Computed values

Q: What does hybrid DFT (HSE06) give for tetragonal barium metaplumbate?
A: The theoretical lowest direct bandgap is 0.356 eV.

Q: What does hybrid DFT (HSE06) give for Mg2RuGa3 [R-3m] (-1% biaxial strain in the (0001) plane) (remark: without LO-TO splitting)?
A: The highest-frequency Γ mode without LO–TO splitting is 324 cm^-1.

Task: estimate the hybrid DFT (HSE06) result for BeCdHgS3 [Cm].
Answer: theoretical lowest direct bandgap 2.074 eV

Task: estimate the rVV10 result for NbS2 [R3m] (on the lattice of NbSe2) (remark: without LO-TO splitting).
Answer: highest-frequency Γ mode without LO–TO splitting 352 cm^-1
Experiment gives unstrained NbS2 (3-layer polytype, R3m) a highest zone-centre phonon of 450 cm⁻¹ (Raman spectroscopy).